* Ge$_{5}$Si (Imm2), ε$_{biax}$ = +1% in the (001) plane, all other strains zero: r2SCAN0 (remark: doubtful: the step to a band edge, which was taken from another method's bands, may not hold here) computed energy band gap 1.65 eV
* HfNbSe4, sheet, +1% uniaxial strain in its plane, at right angles to a shortest lattice vector, other dimensions held: WC computed energy band gap 0.00 eV
* Co$_{3}$Fe$_{3}$S$_{8}$ (R-3m): WC computed energy band gap 0.00 eV
* ordered Al$_{0.5}$Ga$_{1.5}$O$_{3}$ (R3): PBE computed energy band gap 3.04 eV; vs measured: Al0.5Ga1.5O3 (alloy, monoclinic beta, C2/m): band gap = 5.15 eV (film, XPS energy loss onset)
* ReSSe (P-3m1), using the WSSe cell parameters: PBE computed energy band gap 0.00 eV; vs measured: unstrained ReSSe (alloy, P-1): optical gap = 1.39 eV (exciton peak in optical absorption)
* HfGeSi$_{2}$O$_{8}$ (P3m1), at 1.5 GPa: HSE06@PBE computed energy band gap 6.03 eV
* alpha-AlF3 (R-3c): GW (G0W0@PBE) computed energy band gap 12.54 eV; vs measured: band gap = 11.0 eV (approximate value)
* ordered Cd$_{0.5}$Zn$_{0.5}$SnO$_{3}$ (R3): HSE06@PBE (remark: doubtful: the step to a band edge, which was taken from another method's bands, may not hold here) computed energy band gap 2.97 eV
* ZnSiO3 (Ibam), -0.75% uniaxial strain along [100]: PBE computed energy band gap 3.55 eV
* CuScO$_{2}$ (copper scandium oxide) (Fm-3m), at 8 GPa: PBE+D3(BJ) computed energy band gap 1.98 eV; vs measured: CuScO2 (phase not stated) at ambient pressure: optical gap = 3.3 eV
* GeSi7C8 (P3m1), -2.25% uniaxial strain along [0001]: HSE06@PBE computed energy band gap 2.89 eV
* ordered LiTa$_{0.5}$Nb$_{0.5}$O$_{3}$ (R3): HSE06@PBE computed energy band gap 5.46 eV